Computed values

NbYO4 (P4/nbm)
functional: SevenNet-0 (machine-learned potential)
average volume per atom: 12.6 Å3/atom
observed: NbYO4 (C2/c): volume 12.22 Å³/atom (diffraction)